Calculated properties

Within r²SCAN+D4, HoVO4 [I41/amd] is found to have a bulk modulus B of 150 GPa. In experiments on HoVO4 (I41/amd), the bulk modulus is 143 GPa (powder, high-pressure X-ray diffraction in argon). Ruddlesden-Popper distrontium titanate was studied in DFT (PBEsol), where its average volume per atom equals 13.4 Å3/atom. Measurements on Sr2TiO4 (I4/mmm) find a volume of 13.58 Å³/atom (diffraction). chromium tetraphosphide [C2/c] was studied in LAK, where its magnetic moment per atom equals 0.40 μB/atom. rubidium-intercalated graphite (RbC$_{8}$) was studied in DFT (r2SCAN), where its longitudinal wave velocity v$_{l}$ equals 8.98 km/s, its S-wave velocity V$_{S}$ equals 5.40 km/s and its θ$_{D}$ equals 350 K. Measurements on it find a Debye temperature of 361.9 K (calorimetric, low-temperature calorimetry). Within HSEsol, rock salt vanadium mononitride is found to have a theoretical band gap of 1.04 eV. When VN (Fm-3m) is measured, the band gap is 0 eV (NaCl type, a metal, no gap). Within optB86b-vdW, chalcocyanite (copper sulphate) (remark: in its own antiferromagnetic order) is found to have a magnetic moment per atom of 0.00 μB/atom. Within optB88-vdW, cubic Laves phase LaPt$_{2}$ is found to have an average volume per atom of 20.3 Å3/atom. Experimentally, it has a volume of 19.58 Å³/atom (diffraction). B2 ZrRu was studied in vdW-DF2, where its lattice parameter a equals 3.340 angstrom. In the lab, it shows a = 3.253 Å (diffraction).